Computed values

Within GGA-PBEsol, ThCr2Si2-type Pd₂LaAs₂ (under biaxial strain of +4.5% in the (001) plane, other dimensions fixed) is found to have a density of states within about 0.2 eV of the Fermi energy of 0.355 states/eV per atom, a strain energy per atom of 52.25 meV atom⁻¹ and an average of the two in-plane principal stresses (tension taken as positive) of 8.762 GPa.
Within SevenNet-l3i5 (machine-learned potential), TlBiS2 [R-3m] (remark: without LO-TO splitting) is found to have a highest optical phonon frequency at Γ of 225 cm⁻¹.
A sheet of In3Se2S was studied in GGA-PBE, where its VBM depth below vacuum equals 6.0 eV.
Within rev-vdW-DF2, rhombohedral Li₂GeWSe₆ [R3] (remark: doubtful: it includes the strain energy of another functional's geometry) is found to have an E_form of -0.4 eV/atom.
Within GGA-PBEsol, MgCu2-type Ru₂Th ((001) in-plane biaxial strain of -1%) (remark: without LO-TO splitting) is found to have a highest optical phonon frequency at Γ of 254 cm⁻¹.
rhombohedral ordered In₀.₇₅Al₀.₂₅N [R3̄m] was studied in r2SCAN meta-GGA, where its E_form equals -0.2 eV/atom.
Within rev-vdW-DF2, orthorhombic ReW₂NbS₈ [Pmm2] ((010) in-plane biaxial strain of -0.8%) is found to have a density of states within about 0.4 eV of the Fermi energy of 0.379 states/eV per atom, a strain energy per atom of 1.998 meV atom⁻¹ and an average of the two in-plane principal stresses (tension taken as positive) of -1.827 GPa.
Within DFT-LDA, hexagonal Pt₂Co₃Re₃ [P6̄m2] is found to have a volume of 13 Å^3/atom.
Within DFT-LDA, hexagonal ReZrS₂Te₂ [P6̄m2] is found to have a density of states within about 0.2 eV of the Fermi energy of 0.966 states/eV per atom.
cubic GaNiPtRe [F4̄3m] (cell parameters taken from MnPtNiGa) was studied in GGA-PBE, where its density of states within about 0.2 eV of the Fermi energy equals 1.144 states/eV per atom, its mean carrier speed at the Fermi energy equals 2.565 10⁵ m/s and its largest single-site spin moment (m_max) equals 0.000 Bohr magnetons.
Within SevenNet-l3i5 (machine-learned potential), rhombohedral YLu [R3̄m] is found to have a B_0 of 42 GPa.
hexagonal Pb₃Al₂Cd₃C₂ [P6̄m2] (P = 3 GPa) was studied in r2SCAN meta-GGA, where its volume equals 22 Å^3/atom.
Within rev-vdW-DF2, monoclinic ordered W₀.₂₅Mo₀.₇₅O₃ [Pm] ((001) in-plane biaxial strain of -1.5%) is found to have a longest W bond length in the first coordination shell of 2.008 Å and an out-of-plane strain normal to (001) of 2.529 %.
Within optB88-vdW, β-RuTa (remark: doubtful) is found to have a mean carrier speed at the Fermi energy of 3.078 10⁵ m/s.
orthorhombic AlB₃Sb₂P₂ [Pmm2] was studied in PBEsol+D3(BJ) (remark: doubtful: it includes the strain energy of another functional's geometry), where its E_form equals 0.7 eV/atom.
When PtGe2 (Pnnm) is measured, the band gap is 0 eV (metallic, no gap). Within vdW-DF-cx, PtGe2 [I4/mmm] is found to have a calculated band-gap energy of 0.0 eV.
orthorhombic TiSi₂O₆ [C222] (P = 3 GPa) was studied in rigid-ion Morse (force field), where its volume equals 15 Å^3/atom.
Within HSE06@PBE, monoclinic ordered W₀.₅Mo₀.₅O₃ [P2₁/m] is found to have a calculated band-gap energy of 2.6 eV.
Within GGA-PBEsol, monoclinic Mn₂Cd₂SeTe₃ [Cm] is found to have an a-axis lattice constant of 14.55 Å, a unit-cell edge length b of 4.441 Å, a unit-cell parameter c of 7.677 Å, a density of 5.417 g/cm³, a mean nearest-neighbour distance of 2.627 Å and a β angle of the conventional unit cell of 100.3 deg.
Within GGA-PBEsol, tetragonal ordered In₀.₇₅Ga₀.₂₅Se [I4̄2m] (cell parameters taken from In₃GaTe₄) is found to have a mean nearest-neighbour distance of 2.734 Å and an avg. NN distance at the Se site (2 neighbors) of 2.560 Å.
tetragonal Sc₂Ga₅InN₈ [P4̄2m] was studied in GFN1-xTB (tight binding), where its B_0 equals 97 GPa.
Within GGA-PBEsol, monoclinic InCu₂ScO₄ [C2/m] (under biaxial strain of -4.5% in the (010) plane, other dimensions fixed) is found to have a conduction-band effective mass of 0.53 m0.
Within MACE-MPA-0 (machine-learned potential), orthorhombic Ga₂AgNi [Amm2] is found to have an E_form of -0.1 eV/atom.
Within DFT-LDA, trigonal ordered GeS₁.₂₅Se₀.₇₅ [P3m1] (remark: doubtful: it includes the strain energy of another functional's geometry) is found to have an E_form of -0.3 eV/atom.
Within RPBE, cubic TiHfCaBaO₆ [F4̄3m] (cell parameters taken from BaSrHfTiO₆) is found to have a calculated smallest direct gap of 2.434 eV.
Within HSE06@PBE, cubic ZrSnO₃ [Pm3̄m] (cell parameters taken from PbZrO₃) is found to have a calculated band-gap energy of 2.7 eV.
TiTaN2 [P-3m1] was studied in r2SCAN meta-GGA (remark: without LO-TO splitting), where its highest optical phonon frequency at Γ equals 513 cm⁻¹.
tetragonal Al₂Ni₉Pd [P4/mmm] ((001) in-plane biaxial strain of -1%) was studied in WC, where its density of states within about 0.4 eV of the Fermi energy equals 1.142 states/eV per atom, its spin polarization ratio near the Fermi energy equals -32.77 % and its largest single-site spin moment (m_max) equals 0.483 Bohr magnetons.
rhombohedral ordered Sc₀.₅Al₀.₅N [R3̄m] was studied in PET-MAD-S 1.6+D3(BJ) (machine-learned potential), where its lowest optical phonon frequency at Γ (imaginary shown as negative) equals 248.6 cm⁻¹.
When unstrained ZnWO4 (P2/c) is measured, the highest zone-centre phonon is 906.9 cm⁻¹ (Raman scattering). monoclinic zinc tungsten oxide [P2/c] (uniaxially strained by -1.5% along [100]) was studied in GGA-PBEsol (remark: without LO-TO splitting), where its highest optical phonon frequency at Γ equals 884 cm⁻¹.
Pd8In2Se [P4/mmm] (+2.25% shear strain between [100] and [001]) was studied in DFT-LDA, where its density of states within about 0.4 eV of the Fermi energy equals 0.358 states/eV per atom, its strain energy per atom equals 1.912 meV atom⁻¹ and its shearing stress (τ) equals 1.753 GPa.
Within PBEsol+D3(BJ), monoclinic ordered Sn₀.₂₅Si₀.₇₅O₂ [P2/m] (uniaxially strained by +1.5% along [001]) is found to have a conduction-band effective mass of 0.42 m0.